Computed values

ZnCu2SiO4 in I-4
functional: HSE06
E_f: -1.57 eV per atom

L12 SnNi3 in Pm-3m, under biaxial strain of +1.5% in the (001) plane
functional: OFR2
DOS within ~0.2 eV of EF: 0.673 states/eV per atom
mean Fermi speed: 1.495 10⁵ m/s
E_strained − E_unstrained: 4.106 meV atom⁻¹
average of the two in-plane principal stresses (tension taken as positive): 3.752 GPa

indium aluminum nitride InAlN2 in R-3m
functional: HSE06
calculated VBM–CBM gap: 3.11 eV
experiment: Al0.5In0.5N (alloy, wurtzite, P63mc): optical gap 2.56 eV (film, sputtered on sapphire, degenerate n-type 10^20-10^21 cm-3, Burstein-Moss shifted)

hexagonal GaPtMn
functional: MS0
mean atomic volume: 14.7 A^3/atom
experiment: volume 15.08 Å³/atom (diffraction)

sodium lead cadmium chloride Na2PbCdCl6 in R3
functional: DD-RSH-CAM+SOC
calculated VBM–CBM gap: 5.63 eV

K2TiRuF6 in Fm-3m
functional: PBEsol+SOC
remark: doubtful
net spin moment: 0.20 μB per atom

CsCl-type InRh, under biaxial strain of +1.6% in the (110) plane, other dimensions fixed
functional: PBEsol
remark: without LO-TO splitting
highest phonon wavenumber at q = 0 (without LO–TO splitting): 171 cm^-1

Zr4CN3 in R-3m
functional: PBEsol
mean atomic volume: 12.0 A^3/atom

aluminum orthoniobate in F-43m
functional: r²SCAN
E_f: -3.04 eV per atom

Ge5SSeTe3 in Cm, +2% biaxial strain in the (001) plane, other dimensions held
functional: r²SCAN
E_strained − E_unstrained: 4.649 meV atom⁻¹
average of the two in-plane principal stresses (tension taken as positive): 1.363 GPa

K3SbSe3 in R3m
functional: LDA
remark: doubtful
effective mass of electrons: 1.00 m_0

beryllium aluminum telluride BeAl2Te4 in I-4
functional: r²SCAN
εs: 9.2

NaGeP in P6_3mc
functional: PET-OMat-S (machine-learned potential)
Hill shear modulus: 23.96 GPa
Hill-averaged Young's modulus: 59.28 GPa
C11: 93.48 GPa
C12: 17.53 GPa
C13: 17.49 GPa
C33: 55.62 GPa

wurtzite MgS in P63mc, started as wurtzite
functional: LDA
energy relative to the P42/mnm phase: -33.04 meV atom⁻¹

2H-WS2 in P63/mmc, +3.6% shear strain between [0001] and [11-20]
functional: rev-vdW-DF2
E_strained − E_unstrained: 1.202 meV atom⁻¹
shearing stress (τ): 0.565 GPa

SnGeSi4 in Imm2
functional: GFN1-xTB (tight binding)
remark: without LO-TO splitting
highest phonon wavenumber at q = 0 (without LO–TO splitting): 459 cm^-1

pyrite-type silicon(IV) oxide
functional: PET-OMAD-S (machine-learned potential)
longitudinal wave velocity of the polycrystalline aggregate: 11.78 km/s
transverse sound velocity vt of the polycrystalline aggregate: 7.007 km/s
Debye temperature from elastic constants: 1187 K
experiment: SiO2 (alpha-quartz, P3121): Debye temperature 572 K (single crystal, 298 K, from elastic constants); SiO2 (amorphous): transverse speed of sound 3764 m/s (293 K, fused silica); SiO2 (quartz, P3121): longitudinal speed of sound 6.04 km/s (isotropic polycrystalline average)

ZnMgGe2O6 in C2/c
functional: rMS-RPBEl
effective mass of electrons: 0.32 m_0

BaSrTa2O6 in P4/mmm
functional: HSE06
remark: without LO-TO splitting
highest phonon wavenumber at q = 0 (without LO–TO splitting): 640 cm^-1

Rb3ClI2 in Immm
functional: r²SCAN
maximum zone-centre phonon frequency ω_max of the modelled cell: 115.6 cm^-1

intermetallic HfVW2 in Cmmm, constrained to the NbVW2 lattice
functional: HSEsol
DOS within ~0.2 eV of EF: 0.733 states/eV per atom
mean Fermi speed: 4.825 10⁵ m/s

W3Ge in Pm-3n, on the lattice of Cr3Ge
functional: AM05
DOS within ~0.2 eV of EF: 0.327 states/eV per atom

intermetallic BaPdZn2Ga in Imm2, pressurized to 2 GPa
functional: PET-MAD-S 1.6 (machine-learned potential)
min. optical phonon freq. at Γ (imag. as negative): 43.09 cm^-1

HgAg2SiOTe3 in Cm
functional: MACE-MPA-0 (machine-learned potential)
remark: without LO-TO splitting
highest phonon wavenumber at q = 0 (without LO–TO splitting): 876 cm^-1